Computed values

Formula & Symmetry & Method & Bulk modulus [GPa] & measured \\
\hline
Mn1 Mo1 Nb4 & P4/mmm & r²SCAN & 205 & - \\
Na7Tl & Fm-3m & r²SCAN & 10 & - \\
CaSnO3 & Pnma & r²SCAN+rVV10 & 170 & bulk modulus 162.6 GPa (single crystal, single-crystal X-ray diffraction under pressure) \\
In3S & R-3m & r²SCAN+rVV10 & 45 & - \\
La2 Sn5 & Cmmm & r²SCAN+rVV10 & 58 & - \\
NiNbO3 & P-1 & r²SCAN+U & 190 & - \\
Fe4 Zn1 & Fmmm & r²SCAN & 152 & - \\
Ga2 Mg1 N4 Sn1 & Pc & r²SCAN & 163 & - \\